CsCl-type CsBr (Pm-3m), on the r2SCAN+rVV10 structure by DD-RSH-CAM with spin-orbit coupling → calculated E_g 7.32 eV [lab value: band gap = 7.3 eV (CsCl type, mostly low-temperature values)]
CrSi (P213) by vdW-DF2 → enthalpy of formation 0.05 eV per atom [lab value: formation enthalpy = -15 kcal/mol (298 K)]
alpha-phosphorus sesquisulfide (Pnma) by revTPSS (remark: it relaxed far from the starting structure) → V/N 41.9 Å³ per atom [lab value: volume = 24.29 Å³/atom (diffraction)]
tetragonal SnTiRh2 (I4/mmm) by optB88-vdW → enthalpy of formation -0.71 eV per atom